DFT results

hafnium titanate [P2/c] by DFT-r2SCAN => hydrostatic bulk modulus 179 GPa; vs measured: HfTiO4 (columbite-type (alpha-PbO2), disordered cations, Pbcn): bulk modulus = 147 GPa (ceramic, 300 K, high-pressure x-ray diffraction)
PuP5 [P2_1/m] by DFT-r2SCAN => electron mass (at 10° from [10−1]) 0.71 m_e, electron mass (along [101]) 2.9 m_e, electron mass (along b) 5.5 m_e
La2NiPt3Si4 [P-4m2] by DFT-r2SCAN => states at Fermi level with spin-orbit coupling 0.53 per eV per atom, cohesive energy with spin-orbit coupling 5.72 eV/atom
pyrochlore Lu2Ru2O7 by DFT-r2SCAN => Curie Weiss temperature -402 K
La2AgSn [P4/mmm] by DFT-r2SCAN => states at the Fermi level 0.70 per eV per atom
InV2O6 [C2] by r2SCAN+U => gap slope with pressure -8.6 meV/GPa, theoretical gap slope with log volume 1.46 eV, theoretical least direct gap slope with log volume 1.25 eV, log moment slope with log volume 0.26, hydrostatic bulk modulus 170 GPa
MgCo3B2 [P6/mmm] by DFT-r2SCAN => interband ε2 (0.5 eV) 51, interband ε2 (0.75 eV) 19, interband ε2 (1 eV) 21, interband ε2 (1.25 eV) 30, interband ε2 (1.5 eV) 22, interband ε2 (2 eV) 13
RbSb2F7 [P2_1/c] by r2SCAN+rVV10 => formation energy -2.69 eV per atom
Ba3(BO3)(PO4) [P6_3mc] by DFT-r2SCAN => bulk modulus 69 GPa
cesium hexaiodotellurate(IV) [Fm-3m] by r2SCAN+rVV10 => mean Bader basin volume (Cs) 40.8 Å³, mean Bader basin volume (Te) 22.7 Å³, mean Bader basin volume (I) 49.1 Å³
RhPt2 [Cmcm] by DFT-r2SCAN => magnetisation 0.44 T, spin polarisation at Fermi level 10 %
Sc3RhZn2 [Cmmm] by DFT-r2SCAN => unscreened plasma energy of free electrons 4.32 eV, least unscreened plasma energy over polarisations 3.40 eV, lowest plasmon 13.23 eV, plasmonic quality −ε1/ε2 at 633 nm 0.07, sunlight absorbed by an opaque piece 44 %, daylight through a 10 nm film 34 %